First-principles data

With SevenNet-l3i5 (machine-learned potential), we obtain for Nb6InSn [Pm-3] an atomic volume of 19.0 Å3/atom.

Calculations on Ba2ScBiO6 [R-3] (on the lattice of Pb2ScBiO6) with r2SCAN yield a computed min. direct gap of 2.662 eV.

Calculations on the cadmium zinc sulfide Cd3Zn2S5 [I-4m2] with PBEsol yield a strong optical absorption onset E_onset at 10 μm⁻¹ of 2.874 eV, a 589 nm reflectivity of 21.53 %, an index of refraction at 589 nm of 2.707, an optical constant k at λ = 589 nm of 0.238, an index of refraction at 193 nm of 2.039 and an optical constant k at λ = 193 nm of 1.928.

Calculations on the strontium iridium indium oxide Sr2IrInO6 [C2/m] (-0.75% (001) biaxial strain) with MACE-MPA-0 (machine-learned potential) yield a ΔE vs. the undeformed cell of 0.880 meV/atom and a half-trace of the in-plane stress tensor (compression negative) of -1.390 GPa.

Calculations on the zinc hafnium oxide ZnHfO3 [R3c] with SevenNet-0 (machine-learned potential) yield a polycrystalline shear modulus in the Voigt-Reuss-Hill approximation of 71.75 GPa, a Young's modulus (Voigt–Reuss–Hill average) of 190.2 GPa, an elastic stiffness constant C11 of 297.5 GPa, an elastic stiffness constant C12 of 150.5 GPa, an elastic stiffness constant C13 of 126.5 GPa and an elastic stiffness constant C33 of 247.8 GPa.

Calculations on C20H13Br2As [P-1] with rVV10 (remark: without LO-TO splitting) yield a highest Γ-point phonon frequency of 3116 cm^-1.

Calculations on BaCaIr3Rh [R-3m] with PET-MAD-S 1.6 (machine-learned potential) (remark: without LO-TO splitting) yield a highest Γ-point phonon frequency of 205 cm^-1.

With r2SCAN, we obtain for the yttrium manganese oxide YMn2O6 [P-31m] a net magnetic moment μ of 0.56 Bohr magnetons per atom.

Calculations on AlAgSiS4 [C2] with PBEsol yield an atomic volume of 21.4 Å3/atom.

With optB88-vdW, we obtain for LaIrCoO6 [P312] (at 2 GPa) a mean density of states in a window of roughly ±0.2 eV centred on EF of 0.521 states/eV per atom, a spin polarization ratio near the Fermi energy of 8.82 % and a largest on-site spin moment of 0.940 μB.

Calculations on MgTaCo4Ga2 [P4/mmm] (+1.5% uniaxial strain along [110]) with r2SCAN yield an average Poisson strain of -0.539 %.

With r²SCAN+SOC, we obtain for tetragonal PbTiO3 [P4mm] (+1.5% shear strain between [110] and [001]) (remark: doubtful) a conduction-band effective mass of 1.04 m_e.

Calculations on TaTl2SCl5 [I4mm] with PET-MAD-S 1.6 (machine-learned potential) yield a softest optical mode frequency at q = 0 (negative if unstable) of -47.62 cm^-1.

Measurements on TaAs (I41md) find a highest zone-centre phonon of 261 cm⁻¹ (at room temperature, by polarised Raman scattering, on a single crystal). With r2SCAN, we obtain for the tantalum arsenide TaAs [I41md] (remark: without LO-TO splitting) a highest Γ-point phonon frequency of 258 cm^-1.

With PBEsol, we obtain for the tantalum tungsten chromium nitride Ta2W3CrN6 [C2/m] a mean density of states in a window of roughly ±0.4 eV centred on EF of 0.417 states/eV per atom.

With PET-OMat-S (machine-learned potential), we obtain for TaFe6Al intermetallic [P4/mmm] a softest optical mode frequency at q = 0 (negative if unstable) of 109.7 cm^-1.

With SCAN+rVV10, we obtain for the niobium zirconium tin oxide NbZr3SnO10 [R3m] a mean density of states in a window of roughly ±0.4 eV centred on EF of 0.239 states/eV per atom.

With r²SCAN+rVV10, we obtain for TiPt4SSe9 [P3m1] a formation enthalpy of -0.64 eV per atom.

Calculations on CsCl-type CoSi (-1% [111] uniaxial strain) with r2SCAN yield a net magnetic moment μ of 0.46 Bohr magnetons per atom.

Experiment gives ZnS (phase not stated) a hole mass of 0.59 m_e. With PBEsol, we obtain for 15R-ZnS [R3m] a directionally averaged hole effective mass (harmonic mean) of 0.388 m_e.

With PET-MAD-S 1.6 (machine-learned potential), we obtain for InGaBi2 intermetallic [C2/m] an atomic volume of 28.3 Å3/atom.

Calculations on PbCd3S4 [Pm] (+2.25% biaxial strain in the (001) plane, other dimensions held) with HSE06 yield a mean nearest-neighbour (NN) spacing of 2.611 Å, a shortest S–X distance (X in the first shell) of 2.575 Å and a maximum distance from S to its first-shell neighbors of 2.971 Å.

Calculations on TiWMo2Co12 intermetallic [P-6m2] with PET-OMat-S (machine-learned potential) yield a softest optical mode frequency at q = 0 (negative if unstable) of 108.3 cm^-1.

With PBEsol, we obtain for Pb3GeO [Pm-3m] a K0 of 63 GPa.